Within B3LYP, NaNO₂ in Imm2, No. 44 is found to have an elastic constant C33 of 58.5 GPa, an elastic constant C44 of 12.5 GPa and an elastic constant C66 of 11.7 GPa. Within rev-vdW-DF2, stage-1 RbC₈ is found to have a cell length a of 4.964 Å, a lattice constant b of 8.598 Å and a cell parameter along the c axis of 22.531 Å. Experiment gives it a = 4.926, b = 8.532, c = 22.471 Å (X-ray diffraction, on the paper's own axes). Within DFT (PBE), delta′-LiAl3 in Pm-3m is found to have a formation energy per atom of -0.10 eV atom⁻¹. Within DFT (PBE), MnPd in Pm3̄m, No. 221 is found to have a formation energy per atom of -0.29 eV atom⁻¹.